Formula, Space group, Case, Theory, Remark, Result, observed
trigonal GaIn2N3, No. 156, "substitutional carbon on the nitrogen site (C_N) (site 6 of 6), 1 of 18 replaced", PBEsol+D3(BJ), -, calculated HOMO-LUMO gap 0.000 eV, -
orthorhombic NiHfSi2, No. 31, -, PBEsol, -, enthalpy of formation -0.7 eV atom⁻¹, -
orthorhombic magnesium selenate, No. 63, "substitutional niobium on the selenium site (Nb_Se), 1 of 6 replaced", PBE, -, total magnetic moment per cell 1 μB; maximum local spin moment 0.248 μB, -
Bi3SbS6, -, "substitutional lead on the bismuth site (Pb_Bi) (site 2 of 3) in a sheet, 1 of 6 replaced", revTPSS, doubtful, electron work function 6.1 eV, -
tetragonal Pd2CaAs2(100) surface, No. 139, 8.6 Å slab, PBEsol, -, electron work function 4.2 eV, -
beta-sodium disulfide, -, -, PBE, -, a 4.507 Å; lattice parameter c 10.28 Å; D_calc 2.022 g/cm³; ⟨d_NN⟩ 2.538 Å; separation of the closest pair of atoms 2.169 Å, "a = 4.494, c = 10.228 Å (X-ray rotation and powder photographs), density = 2.05 g/cm³ (β, Li2O2 type)"
rhombohedral cesium dichloroiodide, No. 166, -, PBE0, -, calculated largest gap near E_F 4.150 eV; calculated HOMO-LUMO gap 4.150 eV, -
monoclinic AlInS3, No. 8, -, PBE, doubtful: it includes the strain energy of another functional's geometry, enthalpy of formation -0.7 eV atom⁻¹, -
LiNbO2, P63/mmc, "Cl substituting for O, 1 in 16", optB88-vdW, "doubtful: the moment doesn't fit the electron count, so bands are partly filled on this k-mesh", total magnetic moment per cell 0.749 μB; maximum local spin moment 0.152 μB, -
rhombohedral lithium bismuthate(11-20) surface, No. 167, 5.4 Å slab, PBE, doubtful: it includes the strain energy of another functional's geometry, surface formation energy 1.0 J m⁻², -
PtSeTe, P3m1, -, PBEsol, -, a 3.916 Å; lattice parameter c 4.932 Å, -
orthorhombic NiPtTi2Si2, No. 31, "substitutional palladium on the platinum site (Pd_Pt), 1 of 4 replaced", PET-MAD-S 1.6 (machine-learned potential), -, ΔE_sub 0.7 eV, -